Simulation summary

orthorhombic Na₃SnBi₂ (Fmmm)
functional: r2SCAN+rVV10
width of the photon-energy range with indefinite permittivity: 1.53 eV
chroma in the L*a*b* color space: 1
perceptual lightness L*: 84
red–green coordinate a*: -1
b* component in CIE L*a*b* color space: 0.0
minimum plasma frequency over polarization directions: 2.09 eV

orthorhombic ordered Mg₀.₅Zn₀.₅O (Pna2₁)
functional: r²SCAN
formation energy per atom: -2.25 eV/atom

trigonal CsK₂P (P3̄m1)
functional: r2SCAN+rVV10
shear modulus: 7 GPa
modulus of elasticity: 19 GPa

orthorhombic Ba₂In₂O₄(O₂) (Amm2)
functional: r²SCAN
bulk modulus K: 107 GPa

tetragonal Au₂HgZn₂ (I4/mmm)
functional: r2SCAN+rVV10
formation energy per atom: -0.10 eV/atom

Pb5Te4I (I4/m)
functional: r²SCAN
formation energy per atom: -0.43 eV/atom

tetragonal AgPb₂Ni₂V₃O₁₂ (I4₁/acd), temperature: 300
functional: r2SCAN+U
four-phonon contribution to the total scattering rate of heat-carrying phonons at 300 K (BTE, r2SCAN+U): 16.2 %
thermal-conductivity-weighted median phonon mean free path Λ50 at 300 K (Boltzmann transport, r2SCAN with Hubbard U): 7.9 nm

rock-salt BaSe (Fm-3m), wavelength: 355, thickness: 2000, diameter: 80, bias: 5, gap: HSE06, bands: semilocal, shift: 0.61
functional: AMSET (on r2SCAN's bands)
remark: with an input set by hand
electron mobility in the photodiode: 22.1 cm²/(V s)
mobility μp of holes in the photodiode material: 9.5 cm²/(V s)

trigonal Ba₄Nb₂O₉ (P321)
functional: HSE06
computed bandgap energy: 5.21 eV

trigonal ScNb₂N₂H (P3̄m1)
functional: r²SCAN
bulk modulus K: 254 GPa

monoclinic LiLa₂O₂(AsO₄) (P2/c)
functional: r²SCAN
volume: 14.0 Å^3/atom

orthorhombic MnIrSn (001) (Cmcm)
functional: r²SCAN
E_vac − EF: 3.94 eV

cubic ScZr₃N (Pm3̄m)
functional: r²SCAN
formation energy per atom: -0.77 eV/atom

2H-WS2 (P63/mmc), temperature: 300
functional: r2SCAN+rVV10
lattice thermal conductivity along [001] at 300 K obtained by solving the BTE with r2SCAN force constants: 1.90 W/(m K)
κL enhancement of the isotopically pure crystal over natural abundance at 300 K in r2SCAN with van der Waals interactions: 32.8 %
expt.: thermal conductivity = 1.7 W/(m K) (along c, 295 K)

orthorhombic CoAsTe (Pmn2₁)
functional: r2SCAN+rVV10
volume: 18.2 Å^3/atom

ZrMoC2 (R-3m)
functional: PBEsol
ρ_calc: 7.82 g/cc
energy above the convex hull of competing phases: 37 meV/atom
N(EF): 0.14 per eV per atom

monoclinic RuN₃Cl₂ (201̄) (C2/m)
functional: r2SCAN+rVV10
surface energy: 0.10 J/m^2

orthorhombic ZnAl₄ON₄ (Cmc2₁)
functional: GW (G₀W₀@r2SCAN)
computed bandgap energy: 5.08 eV

rhombohedral BaSrSiO₃(CN₂) (R3c)
functional: r²SCAN
ρ_calc: 3.64 g/cc
energy above the convex hull of competing phases: 14 meV/atom
E_coh: 6.03 eV/atom

tetragonal Mg₅In₂Ga (110) (I4/mcm)
functional: LDA
surface energy: 0.69 J/m^2

monoclinic Cs₂ZnSnTe₄ (C2/c), temperature: 300
functional: Boltzmann equation in r2SCAN+rVV10
lattice thermal conductivity (κxx + κyy + κzz)/3 at 300 K (r2SCAN, BTE): 0.27 W/(m K)
lattice contribution to the thermal conductivity along the least conducting axis at 300 K, calculated by solving the BTE with the r²SCAN functional: 0.20 W/(m K)
κL,max/κL,min at 300 K (r2SCAN, BTE): 1.58
mean phonon Γ/ω (r2SCAN+vdW, 300 K): 7.1 %
relative coherence contribution to the lattice thermal conductivity at 300 K (dispersion-corrected r2SCAN): 48 %

monoclinic Zr₂OsPtSb₂ (101̄) (P2₁/m)
functional: r²SCAN
surface energy: 1.14 J/m^2

rhombohedral Sc₄Ti₃O₁₂ (213̄1) (R3m)
functional: r²SCAN
surface energy: 1.07 J/m^2

LiTiPtIn (F-43m)
functional: HSE06
computed bandgap energy: 1.36 eV